We ran rVV10 on CCl2F3I (Cmce, no. 64) (ε_[001] = -2.4%, uniaxial) and found that its orientationally averaged effective hole mass (harmonic average) is 1.310 m_e, its strain energy is 0.225 meV atom⁻¹ and its uniaxial tensile stress (negative in compression) is -0.185 GPa.
We ran r2SCAN+rVV10 on α-SnSe (Pnma) (+0.75% uniaxial strain along [001]) and found that its volume is 27 Å^3/atom. Experimentally, unstrained SnSe (Fm-3m) has a volume of 27.27 Å³/atom (diffraction).
When Al6AsN5 (R3, no. 146) ((0001) in-plane biaxial strain of -0.5%) is calculated with hybrid DFT (HSE06), the volume is 12 Å^3/atom.
When Se2Si2TiZr (P4mm, no. 99) is calculated with DFT (PBEsol), the formation energy from the elements is -1.1 eV/atom.
We ran DFT (r2SCAN) on Li7O6Sb (R3, no. 146) (remark: doubtful) and found that its orientationally averaged effective hole mass (harmonic average) is 4.681 m_e.
We ran hybrid DFT (HSE06) on Ge3SiC6 (R3m) and found that its average DOS within approximately ±0.2 eV of the Fermi level is 0.112 states/eV per atom.
We ran r2SCAN+D3(BJ) on AsCdGeP (I2_12_12_1, no. 24) (remark: doubtful: it includes the strain energy of another functional's geometry) and found that its formation energy from the elements is -0.1 eV/atom.
When GaIn5Se6 (Cm, no. 8) ((001) in-plane biaxial strain of -1%) is calculated with DFT-LDA, the theoretical band gap is 0.5 eV.
When Br6CaLaNa (P3, no. 143) (at the lattice parameters of NaPbLaBr6) is calculated with DFT (r2SCAN), the elastic stiffness c33 is 39.36 GPa, the elastic stiffness c44 is 17.66 GPa, the ν (Hill average) is 0.319, the polycrystalline longitudinal elastic wave velocity vl is 3.276 km s⁻¹, the speed of sound (shear waves, polycrystal) is 1.690 km s⁻¹ and the θD^el is 182.9 K.
When CoMgNi3O8 (R-3m, no. 166) is calculated with r2SCAN+rVV10, the volume is 10 Å^3/atom.
When Au2ClF3 (C2, no. 5) is calculated with LDA+SOC, the average DOS within approximately ±0.2 eV of the Fermi level is 0.294 states/eV per atom.
When GeLiNaO6Te (R3, no. 146) ((0001) in-plane biaxial strain of +2%) is calculated with DFT (r2SCAN) (remark: doubtful), the orientationally averaged effective hole mass (harmonic average) is 4.435 m_e.
We ran DFT (r2SCAN) on Co4Mn2Pt3 (C2/m, no. 12) ((001) in-plane biaxial strain of -3.6%) and found that its theoretical band gap is 0.0 eV.
We ran hybrid DFT (HSE06) on Al5Co4Ru (P4/mmm, no. 123) (remark: without LO-TO splitting) and found that its highest Γ-point phonon frequency is 453 1/cm.
We ran DFT (PBEsol) on Mg3Se2Sn2Te3 (C2/m, no. 12) and found that its density is 5.439 g cm⁻³, its average nearest-neighbor distance is 2.863 angstrom, its a-axis lattice constant is 13.87 angstrom, its b-axis lattice constant is 4.197 angstrom, its unit-cell edge length c is 10.32 angstrom and its conventional unit-cell parameter β is 120.1 °.
When CrPd8 (I4/mmm, no. 139) (opposite spins on successive (001) layers) is calculated with hybrid DFT (HSE06) (remark: doubtful: it includes the strain energy of another functional's geometry), the energy relative to the FM-initialized state is 5.21 meV per Cr atom.